First-principles data

| crystal | space group | case | functional | remark | computed E_gap [eV] | lab value |
|---|---|---|---|---|---|---|
| WS3 | P4/ncc | 2D form, number of layers: 2 | HSE06@PBE | - | 1.58 | - |
| Hf3SeS5 | P31m | 2D form, thickness 1 layer | HSE06 | - | 1.88 | bulk Hf3SeS5 (alloy, P-3m1): band gap 1.73 eV (300 K, optical absorption edge) |
| β-HgS (110) surface | F-43m | film thickness 22.9 Å | PBEsol | doubtful: the gap is so narrow that the bands may be crossed or inverted | 0.10 | HgS (F-43m): optical gap 0.54 eV (film, absorption edge from transmission and reflection) |
| RuIrNiCu | Pmm2 | (110) surface, 6.5 Å film | PBEsol | - | 0.00 | - |
| ordered Al0.8Ga0.2As0.4Sb0.6 | Cm | - | revTPSS | - | 0.62 | - |
| InGaNAs (11-20) surface | P3m1 | film thickness 7.6 Å | PBE | - | 0.53 | - |
| ordered BiSbSe1.5Te1.5 | Pm | 2D form, thickness 1 layer | HSEsol | - | 1.27 | - |
| WZ GaAs (11-20) surface | - | film thickness 4.1 Å | PBE0@PBE | - | 3.21 | GaAs (phase not stated): band gap 1.43 eV (low-temperature grown) |
| Al2ZrO5 | Cmcm | - | mBJ | - | 5.82 | - |
| SrMg2Bi2 | P-3m1 | - | HSE06@PBE | - | 1.03 | - |
| β-tridymite SiO2 | P63/mmc | - | LDA | - | 5.23 | SiO2 (phase not stated): band gap 9.0 eV (300 K) |
| NbTiN2 | P-3m1 | - | AM05 | - | 0.00 | - |
| Te | Pm-3m | (111) surface, 7.3 Å film | LDA | - | 0.00 | bulk Te (P3221): band gap 0.32 eV |
| RuCo (10-10) surface | P-3m1 | film thickness 9.2 Å | PBEsol | - | 0.00 | - |
| Mg2SSe | P3m1 | - | HSE06@PBE | - | 3.67 | - |
| Si2GeN4 | Imma | - | mBJ | - | 3.28 | - |
| Mg4Zn3O7 (100) surface | C2/m | film thickness 9.5 Å | HSE06@PBE | - | 3.33 | - |
| Ni | Fm-3m | (111) surface, 4.0 Å film | WC | - | 0.00 | bulk Ni (Fm-3m): band gap 0 eV (a metal, no gap) |
| ordered In0.5Ga0.5As0.75Sb0.25 (11-20) surface | R3m | film thickness 6.4 Å | PBEsol | - | 0.23 | - |
| L12 LaSn3 (111) surface | Pm-3m | film thickness 8.3 Å | PBE | - | 0.00 | bulk LaSn3 (Pm-3m): band gap 0 eV (a metal, no gap) |
| BiAsN2F2 | C2/c | 2D form, number of layers: 2 | LDA | - | 2.17 | - |
| tetragonal ZrO2 | - | - | HSE06@PBE | - | 6.11 | band gap 5.8 eV (tetragonal) |
| TiGeO4 | Cmmm | - | HSE06 | - | 2.91 | - |
| SrCaPbSnO6 | Cm | - | HSE06@PBE | - | 1.98 | - |
| MoP | P-6m2 | - | WC | - | 0.00 | band gap 0 eV (a metal, no gap) |
| CaBe2As2 (11-20) surface | P-3m1 | film thickness 5.7 Å | HSE06 | - | 1.33 | - |
| MgHf2O5 (010) surface | Cmcm | film thickness 10.4 Å | HSE06@PBE | - | 5.20 | - |
| ordered Ga0.75Al0.25N | Pm | - | HSE06@PBE | - | 3.48 | Ga0.75Al0.25N (alloy, amorphous): optical gap 4.1 eV (film, from transmission cutoff near 300 nm, UV-visible transmission) |
| In2S2Te | C2 | - | HSE03 | doubtful: the step to a band edge, which was taken from another method's bands, may not hold here | 0.00 | - |
| PtPd | I41/amd | - | AM05 | - | 0.00 | - |
| In2AlAs3 (11-20) surface | P3m1 | film thickness 8.4 Å | HSE06@PBE | - | 1.73 | - |
| rutile TiO2 | P42/mnm | - | PBE | - | 1.89 | band gap 3.0 eV (rutile) |